According to DFT-PBEsol, Li8SnO6 (space group P63cm) has a theoretical bandgap energy of 2.70 eV.
At the DFT (LDA) level, cubic Al<sub>3</sub>InN<sub>4</sub> (space group Pm-3m, #221) shows a length of lattice vector a of 4.224 Å, a crystallographic density D<sub>x</sub> of 5.548 g/cm^3, a mean NN distance of 2.112 Å, a shortest In–neighbor distance in the first coordination shell of 2.112 Å and a maximum first-shell In–neighbour separation r<sub>max</sub> of 2.112 Å.
According to LDA+SOC, cubic Al<sub>4</sub>SbAs<sub>3</sub> (space group P-43m, #215) has an incompressibility of 69 GPa.
According to DFT-PBEsol, beta-NaS (+1.5% biaxial strain in the (11-20) plane) (remark: without LO-TO splitting) has a maximum zone-center phonon frequency (no LO-TO splitting) of 438 cm-1. Experiment gives unstrained NaS (P63/mmc) a highest zone-centre phonon of 450 cm⁻¹ (powder, Raman).
According to RPBE, orthorhombic CdIn<sub>2</sub>Te<sub>4</sub> (space group Ama2, #40) has a theoretical bandgap energy of 0.45 eV. Measurements on CdIn2Te4 (I-4) find a band gap of 1.26 eV.
At the PET-OMat-S (machine-learned potential) level, dhcp Al shows a lowest zone-centre optic mode frequency (negative when imaginary) of 85.98 cm-1.
According to AM05, tetragonal CsPbIBr<sub>2</sub> (space group P4/mmm, #123) has a volume of 45.1 Å^3/atom.
At the DFT-r2SCAN level, tetragonal TaWC<sub>2</sub> (space group P4/mmm, #123) (+3.6% biaxial strain in the (100) plane, other dimensions held) shows a theoretical bandgap energy of 0.00 eV.
According to GFN1-xTB (tight binding), orthorhombic AlB<sub>3</sub>N<sub>3</sub>P (space group Pmm2, #25) has an electron effective mass m* of 0.72 m_e.
According to WC, rhombohedral OsAgS<sub>3</sub> (space group R3c, #161) has a volume of 17.5 Å^3/atom.
At the DFT-HSE06 level, TiGe (space group P63mc) (on the lattice of SnGe) shows a theoretical bandgap energy of 1.06 eV.
According to SevenNet-0 (machine-learned potential), monoclinic Ti<sub>4</sub>CN (space group P2/c, #13) has a heat of formation of -1.04 eV atom⁻¹.
According to DFT-PBEsol, tetragonal ZrTiO<sub>4</sub> (space group I-4m2, #119) has a volume of 12.8 Å^3/atom.
At the DFT-PBE level, a sheet of Ti2Sn2TeS3Se4 (on the lattice of Hf2Sn2TeS3Se4) shows a theoretical minimum direct band gap of 0.217 eV.
According to AM05, rhombohedral ZrVCSi (space group R3m, #160) has a total magnetic moment per atom of 0.08 μB per atom.
At the TPSS level, cubic MgPtAgGa (space group F-43m, #216) shows a density of states N(E) averaged over approximately E<sub>F</sub> ± 0.2 eV of 0.317 states/eV per atom and a mean Fermi velocity ⟨v<sub>F</sub>⟩ of 10.29 10⁵ m/s.